First-principles data

1. trigonal lithium hexafluorozirconate: revPBE energy of formation -3.3 eV/atom
2. C11b molybdenum disilicide: vdW-DF2 energy of formation 0.0 eV/atom; vs measured: formation enthalpy = -132 kJ/mol (298 K, Knudsen effusion)
3. orthorhombic zinc monoantimonide (Pbca): LAK energy of formation -0.1 eV/atom; vs measured: formation enthalpy = -4.552 kcal/mol (298 K)
4. huanzalaite (magnesium tungstate): revPBE+D3 energy of formation -2.4 eV/atom; vs measured: formation enthalpy = -1517 kJ/mol, or -2.6206 eV/atom (298 K)
5. rhenium trichloride (ReCl$_3$) (R$\bar{3}$m): optB86b-vdW energy of formation -0.9 eV/atom; vs measured: formation enthalpy = -263.6 kJ/mol (hexagonal, 298 K)
6. ErPt3 (Pm-3m): BLYP energy of formation -1.1 eV/atom; vs measured: formation enthalpy = -374.4 kJ/mol (powder, direct synthesis calorimetry)
7. YNiGe3 (Cmmm): r²SCAN+D4 energy of formation -0.6 eV/atom
8. MnPS3 (C2/m): LDA energy of formation -0.4 eV/atom
9. cubic CsPbCl3 (Pm-3m): BLYP energy of formation -1.6 eV/atom
10. chalcopyrite cadmium tin phosphide (I$\bar{4}$2d): vdW-DF2 energy of formation -0.1 eV/atom; vs measured: formation enthalpy = -89.8 kJ/mol
11. CsErZnTe$_3$ (Cmcm): revPBE energy of formation -1.1 eV/atom
12. KTP-type rubidium titanyl arsenate: LDA energy of formation -2.4 eV/atom
13. cubic Laves phase HoPt$_2$: PBE energy of formation -1.1 eV/atom
14. grossite calcium dialuminate: SCAN energy of formation -3.4 eV/atom; vs measured: formation enthalpy = -3.458 eV/atom (298 K)
15. C14 TiCr2 (P63/mmc): optB86b-vdW energy of formation -0.1 eV/atom
16. zircon-type dysprosium vanadate: PBE0 energy of formation -3.2 eV/atom